Calculated properties

Within HSEsol, GaAl6N3P4 (space group R3m) is found to have a calculated occupied-unoccupied gap of 0.137 eV.
Within vdW-DF-C09, the (001) surface of RuO2 (space group C2/m) (10.8 Å film) is found to have a workfunction of 5.5 eV. Experiment gives RuO2 (P42/mnm) a work function of 5 eV.
Within PET-MAD-S 1.6 (machine-learned potential), the Sb_Bi defect in trirutile-type MgBi2O6 (1 in 8) is found to have an energy of substitution of -2.4 eV.
Within PBEsol, trigonal Y3PBi2 (space group No. 164) is found to have a cell volume per atom of 27 A^3/atom.
Within rev-vdW-DF2, the tetragonal Ca4Mg(110) surface (space group No. 87) (13.6 Å film) is found to have a workfunction of 3.0 eV.
Sn substituting for Sb in LiCa3SbO6 (space group R-3c) (1 in 4) was studied in PBEsol, where its net spin magnetisation per cell equals 0.960 Bohr magnetons and its max. atomic spin moment ms equals 0.068 Bohr magnetons.
Within CHGNet 0.3.0 (machine-learned potential), 4H-Ag (space group P63/mmc) is found to have a cell volume per atom of 18 A^3/atom. When it is measured, the volume is 18.04 Å³/atom (diffraction).
Within r2SCAN, orthorhombic SrCaZr2O6 (space group No. 31) (remark: doubtful) is found to have a harmonic average of the effective mass of holes over crystal directions of 3.743 m_e.
Within MS-B86bl, the tetragonal Ta8Sn(110) surface (space group No. 139) (20.8 Å film) is found to have an average DOS within approximately ±0.2 eV of the Fermi level of 1.062 states/eV per atom.
The v_Te[0] defect (next to 3 Mo) in orthorhombic WMo3S4Te4 (space group No. 25) (24-atom cell, from the pure elements) was studied in HSE06 (remark: doubtful: it includes the strain energy of another functional's geometry), where its defect formation enthalpy ΔHf equals 2.8 eV.
Within HSE06, the monoclinic Pt4CuSn(100) surface (space group No. 12) (6.6 Å film) (remark: doubtful: it includes the strain energy of another functional's geometry) is found to have an E_surf of 1.5 J/m2.
A (110)-cut slab of HfTiMnRh (about 9 Å thick, with Cu for the outermost Mn) was studied in PBEsol, where its mean nearest-neighbor separation equals 2.584 Å, its vertical height h between the lowest and highest atoms equals 6.836 Å and its nearest-neighbour distance from a substitution site to the rest of the slab equals 2.549 Å.
The v_Co[0] defect in orthorhombic TiCo2B4 (space group No. 71) (35-atom cell, from the pure elements) was studied in r2SCAN+rVV10, where its defect formation enthalpy ΔHf equals 2.4 eV.
The v_Al[0] defect in tetragonal TiAl (titanium monoaluminide) (space group No. 141) (36-atom cell) was studied in PBEsol, where its average DOS within approximately ±0.4 eV of the Fermi level equals 0.788 states/eV per atom.
Within HSE06, the hexagonal ScAuSn(10-10) surface (space group No. 186) (3.9 Å film) is found to have a calculated band gap of 0.0 eV.
Within PBEsol+D3(BJ), tetragonal Al4P2BiAs (space group No. 82) is found to have an enthalpy of formation of -0.3 eV per atom.